DFT results

As measured, Al (Fm-3m) has a volume of 16.60 Å³/atom (diffraction). Within PET-OMat-S (machine-learned potential), hcp Al (space group P63/mmc) is found to have a volume of 17 Å³ per atom.